Computed values

CsRb4I5 (Immm, no. 71) was studied in hybrid DFT (HSE06), where its cell volume per atom equals 53.3 Å³/atom.

Within DFT-LDA, Ta2CrFe (Fm-3m, no. 225) is found to have a cell volume per atom of 13.7 Å³/atom.

Within DFT (PBEsol), Rb2SrSnTe4 (I-42m, no. 121) is found to have a cell volume per atom of 37.4 Å³/atom.

When Ni3Sn (Pm-3m) is measured, the volume is 13.03 Å³/atom (diffraction). Within DFT (PBEsol), L12 Ni3Sn (Pm-3m, no. 221) is found to have a cell volume per atom of 12.4 Å³/atom.

Within DFT (r2SCAN), Na2PbHgCl6 (R3, no. 146) (-0.75% uniaxial strain along [1-100]) is found to have a cell volume per atom of 26.9 Å³/atom.

LuSc3N4 (P4/mmm, no. 123) was studied in PET-OMAD-S (machine-learned potential), where its cell volume per atom equals 11.5 Å³/atom.

TiHfNiAu (P4mm, no. 99) was studied in optB88-vdW, where its cell volume per atom equals 16.5 Å³/atom.

Mo3S4Se2 (Cm, no. 8) was studied in rVV10, where its cell volume per atom equals 20.0 Å³/atom.

ScBrI2 (C2/m, no. 12) (at 1.5 GPa) was studied in DFT-LDA, where its cell volume per atom equals 30.5 Å³/atom.

InAlSb2 (R3m, no. 160) was studied in PET-MAD-S 1.6 (machine-learned potential), where its cell volume per atom equals 32.1 Å³/atom.

Sc2PdRh (P4/mmm, no. 123) was studied in r²SCAN+rVV10, where its cell volume per atom equals 17.1 Å³/atom.

Measurements on InN (P63mc) find a volume of 15.39 Å³/atom (diffraction). zincblende indium nitride was studied in DFT-LDA, where its cell volume per atom equals 15.0 Å³/atom.

CsK2Rb2F5 (C2/m) (-2% uniaxial strain along [001]) was studied in DFT (PBEsol), where its cell volume per atom equals 21.4 Å³/atom.

Experimentally, Bi2Se3 (R-3m) has a volume of 28.38 Å³/atom (diffraction). Within DFT-LDA, bismuth selenide (R-3c, no. 167) is found to have a cell volume per atom of 30.7 Å³/atom.

Within PBEsol+U, AgZnVS3O (P1, no. 1) (remark: doubtful: this method may have relaxed the cell to another structure than the given one) is found to have a cell volume per atom of 20.2 Å³/atom.

CdGeTeO6 (P312, no. 149) was studied in r²SCAN+rVV10, where its cell volume per atom equals 11.8 Å³/atom.

In experiments on Li2CuP (P-3m1), the volume is 13.68 Å³/atom (diffraction). Li2CuP (F-43m, no. 216) was studied in PET-OMat-S (machine-learned potential), where its cell volume per atom equals 12.0 Å³/atom.

Zn5Hg2S6Se (Imm2, no. 44) was studied in Stillinger-Weber (force field), where its cell volume per atom equals 21.6 Å³/atom.

Within rev-vdW-DF2, Na2AgAsTe4 (I-4, no. 82) is found to have a cell volume per atom of 32.0 Å³/atom.

BaGaAlSe4 (P4/nbm) was studied in optPBE-vdW, where its cell volume per atom equals 29.9 Å³/atom.

Sr3PdAs4 (Immm, no. 71) was studied in MACE-MPA-0 (machine-learned potential), where its cell volume per atom equals 27.4 Å³/atom.

Experiment gives unstrained RuO2 (P42/mnm) a volume of 10.45 Å³/atom (diffraction). Within HSE12s, rutile-type ruthenium dioxide (+1.5% uniaxial strain along [100]) is found to have a cell volume per atom of 10.1 Å³/atom.

SrCaY2Au4Zn4 (C2/m, no. 12) (+1.2% biaxial strain in the (001) plane) was studied in DFT (r2SCAN), where its cell volume per atom equals 22.5 Å³/atom.

GaAlTe2 (Pnma, no. 62) was studied in DFT (PBEsol), where its cell volume per atom equals 28.2 Å³/atom.